Formula  Symmetry  Case  Method  Remark  Result  measured
Mg₃CdZn₄Se₈  P3m1, No. 156  -  HSE06  doubtful: it includes the strain energy of another functional's geometry  formation energy per atom -1.04 eV/atom  -
CsKAg2Te2  P-3m1  -  r2SCAN  -  m_h* (harmonic average over directions) 0.190 m_e; arithmetic mean of the Voigt and Reuss shear moduli 15.10 GPa; isotropic Young's modulus in the Voigt–Reuss–Hill (VRH) scheme 37.86 GPa; elastic stiffness c11 66.31 GPa; elastic stiffness c12 28.33 GPa  -
Ag2CuRu  P4mm  -  MACE-MPA-0 (machine-learned potential)  -  formation energy per atom 0.30 eV/atom  -
ZnHg3Te4  Amm2  -  PBEsol  -  average volume per atom 32.9 A^3/atom  -
KInS₂  R-3m, No. 166  -  r2SCAN  -  lattice parameter a 3.900 Å; unit-cell edge length c 21.86 Å; ρ 3.772 g/cm^3; average distance from each atom to its closest neighbor 2.789 Å  a = 3.875, c = 21.794 Å (α-NaFeO2 type, 298 K)
Cs₂K₂ZnSb₂  R-3m, No. 166  -  PBEsol  doubtful  orientationally averaged electronic relative permittivity ε_r,∞ 5.511; orientationally averaged refractive index in the long-wavelength limit 2.348  -
ZnTiIrGa  F-43m, No. 216  -  LDA  -  formation energy per atom -0.54 eV/atom  -
Mg₅ZnSe  P4/mmm, No. 123  -  r2SCAN  -  ρ 2.878 g/cm^3; average distance from each atom to its closest neighbor 2.963 Å; lattice parameter a 4.372 Å; unit-cell edge length c 8.027 Å; average first-shell bond length around the Mg site 3.013 Å  -
TiCoGe  P-62m  -  PBEsol+SOC  -  theoretical band gap 0.00 eV  -
MgTiZnPt  F-43m, No. 216  -  r2SCAN+SOC  -  theoretical band gap 0.00 eV  -
BeZn2O3  Imm2  -  HSE06  -  theoretical band gap 3.56 eV  -
Zn₅Se₃STe  Cm, No. 8  +2% (001) biaxial strain, out-of-plane dimension fixed  GW (G0W0@HSE06)  -  theoretical band gap 2.44 eV  -
ordered Sn₀.₅Ge₀.₅  Cm, No. 8  -  r2SCAN  -  average volume per atom 28.9 A^3/atom  -
ScCo₄Zn  F-43m, No. 216  -  rev-vdW-DF2  -  average DOS within approximately ±0.2 eV of the Fermi level 1.319 states/eV per atom; spin polarization ratio near the Fermi energy -62.87 %; maximum local spin moment 1.129 μ_B  -
Ta₃Mo₅  Im-3m, No. 229  -  optB88-vdW  -  average DOS within approximately ±0.2 eV of the Fermi level 0.515 states/eV per atom  -
Ac₂NSeI  C2/m, No. 12  -  r2SCAN  -  orientationally averaged electronic relative permittivity ε_r,∞ 5.458; orientationally averaged refractive index in the long-wavelength limit 2.336  -
CaZrO₃  R-3c, No. 167  -  LAK  doubtful: it includes the strain energy of another functional's geometry  formation energy per atom -3.62 eV/atom  CaZrO3 (Pnma): formation enthalpy -1766.9 kJ/mol (298 K)
Na₂CdI₄  Cmmm, No. 65  -  PBEsol  -  incompressibility 12 GPa  -
Hf₅ZrO₆  P-6, No. 174  shear strain of +3% between the [1-100] and [0001] directions  SevenNet-0 (machine-learned potential)  without LO-TO splitting  highest Γ-point phonon frequency 597 cm^-1  -
NaBaAgSnTeS₃  P1, No. 1  -  HISS  doubtful: it includes the strain energy of another functional's geometry  ΔE_mix vs. I-4 NaBaAgSnS₄ and I-4 NaBaAgSnTe₄ 18.91 meV per atom  -
ordered SiSe₁.₅S₀.₅  C2, No. 5  -  PBEsol  -  incompressibility 24 GPa  -
IrPt₂Al₂  P-3m1, No. 164  -  PBEsol  -  elastic stiffness c33 320.4 GPa; elastic stiffness c44 77.78 GPa; isotropic Poisson ratio (VRH) 0.317; speed of sound (longitudinal, polycrystalline) 4.737 km s⁻¹; polycrystalline transverse sound velocity 2.454 km s⁻¹; θ_D^el 331.6 K  -
HfCo₄Pt  F-43m, No. 216  -  PBEsol  -  average DOS within approximately ±0.2 eV of the Fermi level 1.461 states/eV per atom; spin polarization ratio near the Fermi energy -75.13 %; maximum local spin moment 1.440 μ_B  -
Hf₂CN₄  P-3m1, No. 164  uniaxial strain ε = +2% along [0001]  PBEsol  -  average volume per atom 12.3 A^3/atom  -
Ag₂ZnGeTe₄  I-42m, No. 121  -  MACE-MPA-0 (machine-learned potential)  without LO-TO splitting  highest Γ-point phonon frequency 188 cm^-1  -
Ba₂Sr₂Ti₂Se₇S  P1, No. 1  -  PBEsol  -  conduction-band effective mass 1.05 m_e  -
L10 VPt  -  -2% biaxial strain parallel to (001)  WC  -  average volume per atom 13.5 A^3/atom  unstrained VPt (P4/mmm): volume 14.08 Å³/atom (diffraction)
ordered Sn₀.₂₅Si₀.₂₅Ge₀.₅  P3m1, No. 156  uniaxial strain ε = +3% along [1-100]  r2SCAN  -  mean strain normal to the load axis -0.627 %  -
TaV2MoS6  R3  at 5 GPa  r2SCAN  -  average DOS within approximately ±0.2 eV of the Fermi level 0.714 states/eV per atom  -
SrCd5  P6/mmm  -  SOGGA11  doubtful: it relaxed to a cell whose proportions differ from the given one's by over 8%  formation energy per atom -0.19 eV/atom  -
Ca₂Au₃  P-3m1, No. 164  with the lattice vectors of Ca₂Cu₃  r2SCAN+SOC  -  average DOS within approximately ±0.2 eV of the Fermi level 0.366 states/eV per atom  -
Ca₄SnAs₇  Cm, No. 8  -  r2SCAN  -  ρ 4.705 g/cm^3; average distance from each atom to its closest neighbor 2.704 Å; lattice parameter a 8.896 Å; unit cell dimension b 7.686 Å; unit-cell edge length c 8.615 Å; interaxial angle β in the conventional cell 105.7 deg  -